First-principles data

formula, space group, case, method, volume [Å³/atom], expt.
HfLaNi2, Amm2, -, HSE06, 19.1, -
cristobalite-type AlO4P, I-4, +0.75% uniaxial strain along [100], HSE06, 16.1, unstrained AlO4P (P3121): volume = 12.86 Å³/atom (diffraction)
Mg3O5Zn2, R-3m, -, r2SCAN, 9.5, -
Mg3Sc4Ti, P4/mmm, -, PBEsol, 22.0, -